Simulation summary

- tetragonal PbTiO3, +1.6% (110) biaxial strain: GW (G0W0@PBE) computed bandgap energy 3.57 eV
- cobalt silver silicide (CoAgSi2) in Pmc2_1: revPBE density of electronic states g(E) within roughly 0.2 eV on either side of the Fermi level 0.370 states/eV per atom
- Al2PAs in P-4m2, -1% uniaxial strain along [110]: PBEsol computed minimum direct energy gap 1.294 eV
- hexagonal InGaO3 in P6_3/mmc: SevenNet-0 (machine-learned potential) cell volume per atom 12.0 Å³ per atom; vs expt.: volume 11.42 Å³/atom (diffraction)
- indium aluminum arsenide (In2AlAs3) in I-4m2: PBE+SOC computed bandgap energy 0.24 eV
- intermetallic InSn3 in Fm-3m: r²SCAN cell volume per atom 27.3 Å³ per atom
- GaAl4PAs4 in R3m: BLYP average electron effective mass 0.11 mₑ
- YLiSi in P-62m, -3.6% biaxial strain in the (0001) plane: PBEsol strain energy E_s 19.91 meV atom⁻¹, avg. in-plane stress (+ = tension) -4.670 GPa
- γ-InSe in R3m: PBE+D3(BJ) lattice parameter a 4.037 Å, lattice parameter c 24.91 Å, D_calc 5.492 g/cm3, ⟨d_NN⟩ 2.661 Å, minimum first-shell coordination distance d_min of Se 2.660 Å, longest Se bond length in the first coordination shell 2.661 Å; vs expt.: a = 4.002, c = 24.961 Å (gamma polytype, rhombohedral, X-ray diffraction), density 5.59 g/cm³ (rhombohedral)
- R-Nb2O5 in C2/m, -2% biaxial strain in the (001) plane: HSE06@PBE (remark: doubtful: the result may owe much to the strain of another method's geometry) computed bandgap energy 4.53 eV; vs expt.: unstrained Nb2O5 (amorphous): band gap 3.4 eV
- zirconium sulfide (ZrS2) in P2_1/c, -1.6% (010) biaxial strain: GFN1-xTB (tight binding) (remark: doubtful) average electron effective mass 2.69 mₑ
- CdRuP2 in R3m: PBEsol (remark: doubtful: the average over energy may be far from the value at the Fermi level itself, and can even change the other way) density of electronic states g(E) within roughly 0.2 eV on either side of the Fermi level 0.800 states/eV per atom
- Ga4As3Bi in Pmm2: RPBE (remark: doubtful) density of electronic states g(E) within roughly 0.2 eV on either side of the Fermi level 0.021 states/eV per atom
- ZrAs in Fm-3m: r²SCAN+rVV10 density of electronic states g(E) within roughly 0.2 eV on either side of the Fermi level 0.476 states/eV per atom, mean Fermi velocity ⟨v_F⟩ 7.737 10⁵ m/s, arithmetic mean of the Voigt and Reuss shear moduli 67.65 GPa, polycrystalline Young's modulus (Hill) 172.8 GPa, second-order elastic constant C11 314.8 GPa, second-order elastic constant C12 36.11 GPa
- gallium aluminum phosphide (GaAl6P7) in Cm, -3% (010) biaxial strain: PBE0 computed bandgap energy 2.44 eV
- GeSi4 in R3m: Tersoff (force field) cell volume per atom 20.5 Å³ per atom
- ordered W0.375Mo0.625N in Cm, +3% biaxial (001) strain at constant perpendicular cell length: PBE density of electronic states g(E) within roughly 0.4 eV on either side of the Fermi level 0.388 states/eV per atom, strain energy E_s 35.28 meV atom⁻¹, avg. in-plane stress (+ = tension) 17.25 GPa
- Sc4In3N7 in C2/m, +2% uniaxial strain along [010]: PBE lattice parameter a 10.24 Å, lattice parameter b 4.690 Å, lattice parameter c 7.229 Å, D_calc 6.017 g/cm3, ⟨d_NN⟩ 2.242 Å, minimum first-shell coordination distance d_min of N 2.198 Å
- ScNb2VB4 in P1, P1 order with 59% unlike pairs: revPBE (remark: doubtful: it includes the strain energy of another functional's geometry) total energy with respect to the Amm2-ordered phase -16.02 meV atom⁻¹
- copper indium aluminum oxide (Cu2InAlO4) in C2/m, +1% biaxial (001) strain at constant perpendicular cell length: PBEsol computed bandgap energy 0.81 eV
- CuPt-type GaAs0.5Sb0.5, +0.8% (11-20) biaxial strain: PBEsol strain along the (11-20) plane normal -0.465 %
- cadmium zinc oxide (CdZn6O7) in R3m: MACE-MPA-0 (machine-learned potential) (remark: without LO-TO splitting) highest-frequency Γ mode without LO–TO splitting 554 cm⁻¹
- α-MgH2 in P4_2/mnm, external pressure of 8 GPa: PBE+D4 harmonic mean of the directional hole effective masses 0.946 mₑ
- scandium aluminum oxide (ScAlO3) in R3m: PBE+D3(BJ) formation energy -2.96 eV per atom
- barium titanium tantalum oxide (Ba2TiTaO6) in P4/mmm, -2% (001) biaxial strain: PBEsol lattice parameter a 3.952 Å, lattice parameter c 8.183 Å, D_calc 7.787 g/cm3, ⟨d_NN⟩ 2.144 Å, minimum first-shell coordination distance d_min of O 1.976 Å, longest O bond length in the first coordination shell 2.069 Å
- inverse perovskite Ba3PbO in Pm-3m: MACE-MPA-0 (machine-learned potential) cell volume per atom 33.9 Å³ per atom; vs expt.: volume 32.54 Å³/atom (diffraction)
- Li2SbAsO6 in R-3, R-3 configuration, 100% heteroatomic pairs: PBEsol formation energy -1.66 eV per atom
- tungsten ruthenium iridium oxide (WRu2IrO8) in Imm2, external pressure of 10 GPa: r²SCAN cell volume per atom 10.4 Å³ per atom
- TiCu in P-6m2, at 2.5 GPa: RPBE density of electronic states g(E) within roughly 0.2 eV on either side of the Fermi level 1.204 states/eV per atom, mean Fermi velocity ⟨v_F⟩ 2.685 10⁵ m/s
- ε-FeSi in P213, -3% uniaxial strain along [111]: PBEsol lowest Γ-point phonon frequency excluding acoustic modes (imaginary reported as negative) 214.0 cm⁻¹
- hexagonal ZnTe in P6_3mc, external pressure of 4 GPa: PBEsol lattice parameter a 4.182 Å, lattice parameter c 6.899 Å, D_calc 6.134 g/cm3, ⟨d_NN⟩ 2.569 Å, minimum first-shell coordination distance d_min of Zn 2.569 Å, longest Zn bond length in the first coordination shell 2.572 Å; vs expt.: ZnTe (hexagonal high-temperature form, P63mc) at ambient pressure: a = 4.31, c = 7.09 Å (high-temperature form, above 430 C); ZnTe (zinc blende, F-43m) at ambient pressure: density 5.54 g/cm³
- SnPbSeTe in Pmm2: PBEsol formation energy -0.37 eV per atom